Calculations on Ba2WInO6 (Fm-3m, cubic) (fixed Ba2WAlO6 cell) with PBEsol yield a K_0 of 283 GPa.
Calculations on LiFeC2O6 (R-3, rhombohedral) with PET-OMat-S (machine-learned potential) (remark: not the ground state) yield a K_0 of 71 GPa.
With PET-MAD-S 1.6 (machine-learned potential), we obtain for Pb2SnZnSe4 (P4/mmm, tetragonal) a K_0 of 48 GPa.
With PET-OMat-S (machine-learned potential), we obtain for Fe3Co4Si (I4/mmm) a K_0 of 180 GPa.
Calculations on Cu2Ga2STe3 (Pc) (P1 order with 42% unlike pairs) with MACE-MPA-0 (machine-learned potential) yield a K_0 of 49 GPa.
Calculations on Nb2Cr3N5 (P-6m2) with PET-OMat-S (machine-learned potential) yield a K_0 of 276 GPa.
Calculations on CsAuO (I4/mmm) with CAM-B3LYP yield a K_0 of 25 GPa.
With MACE-MPA-0 (machine-learned potential), we obtain for Ta2Rh2In (I4/mmm, tetragonal) a K_0 of 131 GPa.
Calculations on Fe6PtNi (Fm-3m, cubic) with EAM (force field) yield a K_0 of 140 GPa.
With PBEsol, we obtain for SnGe2Si13 (P-42m, tetragonal) a K_0 of 86 GPa.
Calculations on CaGe2S3 (P-3m1, trigonal) with PBEsol yield a K_0 of 68 GPa.
Calculations on Ga3Ge2 (R-3m, rhombohedral) with MACE-MPA-0 (machine-learned potential) (remark: doubtful: it relaxed to a cell whose proportions differ from the given one's by over 8%) yield a K_0 of 41 GPa.
Calculations on NbWSi2C4 (P3m1, trigonal) with PET-OMAD-S (machine-learned potential) yield a K_0 of 213 GPa.
Calculations on LaPdAs (I41md, tetragonal) with PBEsol yield a K_0 of 105 GPa.
With PET-OMat-S (machine-learned potential), we obtain for Zr2MnFeIr2Al2 (P-4m2, tetragonal) a K_0 of 171 GPa.
Calculations on Na4Ba2SrCaBi4 (C2/m, monoclinic) with PBEsol yield a K_0 of 27 GPa.
Calculations on Zr2ZnAl (Pmmm, orthorhombic) with HSE12 yield a K_0 of 107 GPa.
Calculations on Cu6AgAuZn4 (I4/mmm, tetragonal) with PBEsol yield a K_0 of 144 GPa.
Calculations on CdPbAs2 (I-42d, tetragonal) with optB88-vdW yield a K_0 of 41 GPa.
With PET-OMat-S (machine-learned potential), we obtain for NbIr2Co (Cmcm, orthorhombic) a K_0 of 268 GPa.
Calculations on HfPdPb (F-43m, cubic) with r2SCAN yield a K_0 of 124 GPa.
With r2SCAN, we obtain for Nb4CrCuB4 (P4/m) a K_0 of 259 GPa.
Experiment gives Gd2Ti2O7 (Fd-3m) a bulk modulus of 176 GPa (high-pressure X-ray diffraction). With CHGNet 0.3.0 (machine-learned potential), we obtain for Gd2Ti2O7 (gadolinium titanate) (C2/m, monoclinic) a K_0 of 104 GPa.
With rVV10, we obtain for SrH2S2 (P-3m1, trigonal) a K_0 of 19 GPa.